With DFT (PBEsol), we obtain for cubic Zr-Cu-In compound ZrCu2In (Fm-3m) a DOS within ~0.2 eV of EF of 0.332 states/eV per atom and a ⟨vF⟩ of 6.892 10⁵ m/s.
With SevenNet-l3i5 (machine-learned potential), we obtain for Ni8Ga (I4/mmm) a G_VRH of 68.46 GPa, a Hill-averaged Young's modulus of 183.2 GPa, a C11 of 313.2 GPa, a C12 of 98.24 GPa, a C13 of 160.0 GPa and a C33 of 233.9 GPa.
Calculations on cubic Mg-Y-Cu compound MgYCu2 (Fm-3m) with HSE06 hybrid DFT yield an incompressibility of 68 GPa.
With MACE-MPA-0 (machine-learned potential), we obtain for tetragonal As2 Cr3 O2 Sr2 (I-4m2) a volume of 17 Å^3/atom.
Calculations on monoclinic Fe1 P1 Te1 (P21/c) (fixed FeAsTe cell) with PBE0 (remark: without LO-TO splitting) yield a highest Γ-point phonon frequency of 402 1/cm.
With DFT (PBEsol), we obtain for Ca2Zn3 (P-3m1) a heat of formation of -0.2 eV atom⁻¹.
Calculations on orthorhombic Ca1 Li2 Rb2 Se4 Zn1 (C222) with MACE-MPA-0+D3(BJ) (machine-learned potential) yield a frequency of the lowest Γ-point optical mode (negative values denote imaginary frequencies) of 47.89 1/cm.
With vdW-DF-cx, we obtain for tetragonal Ag1 Ba1 Li1 Se4 V1 (I-4) a DOS within ~0.2 eV of EF of 0.452 states/eV per atom, a DOS spin polarization near EF of 99.98 % and a highest spin magnetic moment among all atomic sites of 1.070 Bohr magnetons.
Calculations on Cu2HgGeSTe2Se (Cm) with r2SCAN meta-GGA yield a frequency of the lowest Γ-point optical mode (negative values denote imaginary frequencies) of 25.42 1/cm.
With AM05, we obtain for tetragonal Pt-Zn-Li-Au compound Pt4Zn6LiAu (I4/mmm) (remark: doubtful: it includes the strain energy of another functional's geometry) a heat of formation of -0.5 eV atom⁻¹.
As measured, O2 S1 Sc2 (P63/mmc) has a volume of 13.43 Å³/atom (diffraction). With DFT (PBEsol), we obtain for orthorhombic O2 S1 Sc2 (Immm) a volume of 15 Å^3/atom.
In experiments on unstrained VC0.5 (alloy, orthorhombic, Pbcn), the band gap is 0 eV (a metal, no gap). Calculations on trigonal C1 V2 (P-3m1) (-1.2% [11-20] uniaxial strain) with HISS yield a calculated band-gap energy of 0.0 eV.
Calculations on tetragonal Sc-Cu-Al-In compound Sc6Cu4AlIn (I4/mmm) with PET-OMAD-S (machine-learned potential) yield a heat of formation of -0.3 eV atom⁻¹.
With HSE03, we obtain for L11 PtCu (R-3m) (+4.5% biaxial strain in the (11-20) plane, other dimensions held) a DOS within ~0.2 eV of EF of 0.350 states/eV per atom, a ⟨vF⟩ of 9.592 10⁵ m/s, an E(ε) − E(0) of 69.02 meV per atom and a direction-averaged in-plane stress σip (positive for tension) of 15.78 GPa.
With r2SCAN+D3(BJ), we obtain for rhombohedral Ga2 S3 Sb2 Te3 (R-3m) a heat of formation of -0.3 eV atom⁻¹.
Calculations on tetragonal Sc-Zr-Cd compound Sc2Zr2Cd (I4/mmm) with DFT (PBEsol) yield a DOS within ~0.2 eV of EF of 0.969 states/eV per atom, a G_VRH of 36.40 GPa, a Hill-averaged Young's modulus of 94.68 GPa, a C11 of 131.4 GPa, a C12 of 38.31 GPa and a C13 of 66.41 GPa.
Calculations on orthorhombic barium copper oxide (Ba2CuO3) (Immm) ((001) in-plane biaxial strain of +0.75%) with r2SCAN meta-GGA yield a DOS within ~0.2 eV of EF of 0.114 states/eV per atom, an E(ε) − E(0) of 0.903 meV per atom and a direction-averaged in-plane stress σip (positive for tension) of 1.111 GPa.
Calculations on GaAlBiSb (Cc) with r2SCAN meta-GGA yield a minimum first-shell coordination distance d_min of Bi of 2.739 Å and a maximum first-shell Bi–neighbour separation r_max of 2.751 Å.
With r2SCAN+rVV10, we obtain for rhombohedral Bi2 S1 Sc2 Te5 (R3m) a frequency of the lowest Γ-point optical mode (negative values denote imaginary frequencies) of 17.37 1/cm.
With DFT (PBEsol), we obtain for tetragonal Hf-Pt compound Hf5Pt3 (P-4m2) (+3% [001] uniaxial strain) a frequency of the lowest Γ-point optical mode (negative values denote imaginary frequencies) of 62.26 1/cm.
With HSE06 hybrid DFT, we obtain for A15 Mo3Sn ((001) in-plane biaxial strain of -1%) a frequency of the lowest Γ-point optical mode (negative values denote imaginary frequencies) of 107.3 1/cm.
Calculations on TiAu3 (Fmmm) with HSE06 hybrid DFT yield a calculated band-gap energy of 0.0 eV.
With HSE06+BSE, we obtain for hexagonal calcium strontium chloride (Ca2SrCl6) (P-62m) (fixed Ca2SrBr6 cell) a n_BSE(589 nm) of 1.920.
With WC, we obtain for orthorhombic Na-Au compound NaAu (Cmcm) a DOS within ~0.2 eV of EF of 0.247 states/eV per atom and a ⟨vF⟩ of 10.76 10⁵ m/s.
As measured, SnO2 (P42/mnm) has a band gap of 3.7 eV (n-type). With B1WC, we obtain for monoclinic tin oxide (SnO2) (Cc) a calculated band-gap energy of 3.9 eV.
With DFT (PBEsol), we obtain for triclinic K2 O1 Se5 Sn2 (P1) (remark: doubtful: it relaxed to a cell whose proportions differ from the given one's by over 8%) a calculated lowest direct bandgap of 1.361 eV.
Experiment gives unstrained InP (F-43m) a volume of 25.41 Å³/atom (diffraction). With r2SCAN meta-GGA, we obtain for wurtzite InP (P63mc) (+1.5% uniaxial strain along [1-100]) a volume of 26 Å^3/atom.
Calculations on triclinic As8 Ge4 Mg1 Zn3 (P1) (fixed MgZn3Si4As8 cell) with HSE06 hybrid DFT yield a calculated band-gap energy of 1.3 eV.
Calculations on cubic ordered Sc0.25In0.75N (P-43m) with HSE06 hybrid DFT yield an energy relative to the composition-weighted average of InN and ScN in their F-43m forms of 1.906 meV per atom.
Calculations on orthorhombic Mg-Ta-Ir compound MgTaIr2 (Pmmm) with DFT (PBEsol) yield a volume of 15 Å^3/atom.
Calculations on Cu5InP (P4/mmm) with AM05 yield a heat of formation of 0.0 eV atom⁻¹.
Measurements on Mo2N (phase not stated) find a formation enthalpy of -19.5 kcal/mol (298 K). With DFT (PBEsol), we obtain for orthorhombic molybdenum nitride (Mo2N) (Pmmn) a heat of formation of -0.4 eV atom⁻¹.